Simulation summary

HSE06+D3(BJ) run on NbSiSe in #129, biaxial ε∥ = +0.8%, (001) plane finished: density of states within about 0.2 eV of the Fermi energy = 0.288 states/eV per atom
PBEsol run on Ba5Sn in #123, using the Ba5Ga cell parameters (remark: doubtful) finished: density of states within about 0.2 eV of the Fermi energy = 1.399 states/eV per atom
PET-MAD-S 1.6 (machine-learned potential) run on La6As2SbBi3 in C2/m (remark: without LO-TO splitting) finished: highest phonon wavenumber at q = 0 (without LO–TO splitting) = 141 1/cm
r²SCAN run on SrMgAg2In2 in #164 finished: atomic volume = 24.9 Å³/atom
vdW-DF-cx run on Y4S3O4 in #38, external pressure of 4.5 GPa finished: hole conductivity effective mass (directional harmonic mean) = 0.898 m₀
PBEsol+DMFT run on Rb3MnCl5 in #140, using the Cs3MnCl5 cell parameters finished: largest local d moment surviving at long times in the paramagnet = 4.846 Bohr magnetons, maximum short-time (τ = 0) d-shell moment = 4.861 Bohr magnetons
SevenNet-l3i5 (machine-learned potential) run on IrCo6Pt5 in #65 finished: atomic volume = 13.4 Å³/atom
PBEsol run on Si3O4 in Pbam finished: atomic volume = 10.0 Å³/atom
LDA run on NbNi4 in I4/m finished: formation energy from the elements = -0.25 eV per atom
LAK run on TiWAl6 in #12, uniaxial [100] strain of -0.5% finished: density of states within about 0.2 eV of the Fermi energy = 0.176 states/eV per atom
LDA run on As2SSe2 in #12, external pressure of 2 GPa finished: calculated lowest direct band-gap energy E_dir = 0.596 eV
PBEsol run on Co4Cu3 in #139, uniaxially strained by -3% along [100], zero transverse strain finished: magnetic moment = 0.84 μ_B/atom
PBEsol run on La8P4Se2S in #12, uniaxially strained by -2.4% along [010], zero transverse strain finished: density of states within about 0.4 eV of the Fermi energy = 0.578 states/eV per atom, E_strained − E_unstrained = 9.045 meV atom⁻¹, uniaxial stress (tension positive) = -4.520 GPa
SCAN run on TaNb2N3 in #71, external pressure of 3 GPa finished: density of states within about 0.2 eV of the Fermi energy = 0.437 states/eV per atom
r²SCAN run on Ta8Ni3Pt in #72 finished: atomic volume = 16.0 Å³/atom
PET-OMat-S (machine-learned potential) run on TiNbMoCo in #44 finished: lowest ω_opt(Γ) (< 0 if imaginary) = 133.8 1/cm
r²SCAN run on LiSc2BiO6 in R3, -1.5% biaxial strain in the (0001) plane finished: E_strained − E_unstrained = 4.602 meV atom⁻¹, mean biaxial stress (tension positive) = -4.213 GPa
r2SCAN+D3(BJ) run on HfTiS3Se in #6 finished: bulk modulus B0 = 40 GPa
WC run on rock-salt erbium phosphide (remark: not the ground state; doubtful: the run may have ended in a false, metastable or unconverged electronic or spin state) finished: magnetic moment = 1.39 μ_B/atom
rev-vdW-DF2 run on CdI2-type vanadium ditelluride, spin-polarized, FM finished: atomic volume = 24.7 Å³/atom [expt.: VTe2 (C2/m): volume = 24.47 Å³/atom (diffraction)]
SevenNet-l3i5 (machine-learned potential) run on Sr2Pt in R-3m finished: c44 = 5.56 GPa, polycrystalline Poisson's ratio ν (Hill average) = 0.314, vL (polycrystal) = 2.141 km/s, polycrystalline transverse sound velocity = 1.114 km/s, Debye temperature derived from elastic moduli = 109.1 K
HSE06 run on CuFeBr2I2 in #1, biaxial ε∥ = +1%, (001) plane finished: hole conductivity effective mass (directional harmonic mean) = 2.259 m₀, largest on-site spin moment = 3.931 Bohr magnetons, E_strained − E_unstrained = 0.114 meV atom⁻¹, mean biaxial stress (tension positive) = 0.047 GPa
PBEsol run on Fe3Mn in #10 finished: density of states within about 0.2 eV of the Fermi energy = 1.050 states/eV per atom, mean Fermi velocity ⟨vF⟩ = 2.656 10⁵ m/s, spin polarization near EF = 42.89 %, largest on-site spin moment = 2.144 Bohr magnetons
BLYP+D3 run on Cd4SnSiO8 in P3m1 finished: hole conductivity effective mass (directional harmonic mean) = 1.639 m₀
PBEsol run on CaCe2O4 in #227 finished: G_VRH = 32.55 GPa, aggregate Young's modulus Y (VRH) = 87.90 GPa, c11 = 133.1 GPa, c12 = 80.18 GPa, c44 = 37.37 GPa, largest on-site spin moment = 0.893 Bohr magnetons
PET-OMat-S (machine-learned potential) run on Nb11W in #65 finished: atomic volume = 18.1 Å³/atom
GFN1-xTB (tight binding) run on germanium-III finished: CBM effective mass = 0.10 m₀ [expt.: Ge (Fd-3m): electron mass = 1.64 m_e (heavy electrons (larger of two masses))]
WC run on titanium dioxide in #152 finished: CBM effective mass = 1.16 m₀ [expt.: TiO2 (anatase, I41/amd): electron mass = 1 m_e (smallest effective mass, slightly oxygen-deficient)]
r²SCAN run on Nb5Ga3C in #193 finished: calculated energy band gap = 0.00 eV
LDA run on ScPt2Ga in #63 finished: density of states within about 0.2 eV of the Fermi energy = 0.453 states/eV per atom
SCAN run on Ni3In in I4/mmm finished: calculated energy band gap = 0.00 eV [expt.: Ni3In (P63/mmc): band gap = 0 eV (a metal, no gap)]
r2SCAN+rVV10 run on C4Br2F6Te in #15, external pressure of 4.5 GPa finished: CBM effective mass = 2.44 m₀